First-principles data

compound	symmetry	case	observed	theory	remark	result
HfTaC$_{2}$	P2/m, no. 10	-	Ta0.5Hf0.5C (alloy, rock salt, Fm-3m): density 13.6 g/cm³ (X-ray diffraction)	GGA-PBE	-	lattice parameter a 5.588 angstrom; b-axis lattice constant 3.225 angstrom; unit cell dimension c 7.890 angstrom; ρ$_{calc}$ 13.44 g/cm³; mean nearest-neighbor separation 2.262 angstrom; conventional-cell β 90.16 °
Al$_{2}$AsSb	P$\bar{4}$m2, no. 115	uniaxially strained by -2% along [110]	-	HSE	-	computed E$_{g}$ (direct) 1.377 eV
Sn2GeSiO8	Pmmm	-	-	rigid-ion Morse (force field)	-	average volume per atom 10.4 Å³/atom
Ge5OSe4	I4/mmm	-	-	SevenNet-l3i5 (machine-learned potential)	without LO-TO splitting	highest Γ-point phonon frequency 365 cm^-1
rocksalt hafnium(III) nitride	Fm$\bar{3}$m, no. 225	-1.2% (001) biaxial strain	unstrained HfN (Fm-3m): volume 11.53 Å³/atom (diffraction)	optB88-vdW	-	average volume per atom 11.3 Å³/atom
orthorhombic silicon(IV) selenide	-	-	-	optB88-vdW	-	G$_{VRH}$ 7.35 GPa; isotropic Young's modulus in the Voigt–Reuss–Hill (VRH) scheme 19.17 GPa
zinc(II) chloride	-	nanosheet, in-plane strain: -1%, biaxial	-	HSE06@PBE	-	computed band-gap energy 6.00 eV
Pb$_{2}$TiZrO$_{6}$	Pmm2, no. 25	-	-	LDA	doubtful	harmonic mean of the directional hole effective masses 0.488 m0